Computed values

At the HISS level, the (010) surface plane of IrPTe [Pca2_1] (slab thickness = 6.1 Å) shows an ionization potential of 5.85 eV.
According to r2SCAN0, a neutral Sr vacancy (site 1 of 2) in RaSr3S4 [Cmmm] (32-atom cell) has a computed widest gap near the Fermi level of 2.932 eV, a computed gap between filled and empty levels of 0.612 eV, a net spin moment of the cell of 2 μB and a largest spin moment on one atom of 0.415 μB.
According to MACE-MPA-0 (machine-learned potential), MgPt2Si2 [C2/m] has a lowest optical phonon at the zone centre (negative if imaginary) of 83.28 cm⁻¹.
According to r2SCAN, Cl substituting for O (next to 1 W) in Ba2WMoO8 [I-4] (1 in 16) has a net spin moment of the cell of 1 μB.
At the PBEsol level, Ga2Al2BP5 [Cm] shows a formation energy of -0.37 eV/atom.
At the r2SCAN level, a substitutional carbon impurity at the nitrogen site (site 2 of 2) in Ti4N3 [I4/mmm] (doped with 6.67% carbon) shows a density of states within about 0.4 eV of the Fermi level of 0.535 states/eV per atom.
At the HISS level, the (110) surface plane of Sc4WRu5 [P4/mmm] (slab thickness = 4.4 Å) (remark: doubtful) shows a density of states within about 0.2 eV of the Fermi level of 0.440 states/eV per atom.
At the HSE06+D3(BJ) level, a substitutional carbon impurity at the arsenic site in Sb2AsS2 [C2/m] (substituted fraction x = 1/6) shows a computed widest gap near the Fermi level of 0.238 eV and a computed gap between filled and empty levels of 0.000 eV.
At the HSE06 level, the (001) surface plane of potassium uranate [I4/mmm] (slab thickness = 6.6 Å) shows an ionization potential of 4.73 eV.
At the r2SCAN level, a substitutional gold impurity at the cobalt site (13-fold site) in ScTi2Co3 [P4/mmm] (substituted fraction x = 1/12) shows a density of states within about 0.4 eV of the Fermi level of 0.538 states/eV per atom, a spin polarisation near the Fermi level of 48.34 %, a net spin moment of the cell of 8.95 μB and a largest spin moment on one atom of 1.455 μB.
At the rVV10 level, a two-dimensional (2D) nanosheet of ordered SnTe0.25S1.75 [P3m1] (2L) (remark: doubtful) shows an ionization potential of 6.43 eV.
At the PBEsol level, zinc indium sulfide [P-42m] shows a volume of 23.4 Å³/atom. Experimentally, ZnIn2S4 (R3m) has a volume of 22.65 Å³/atom (diffraction).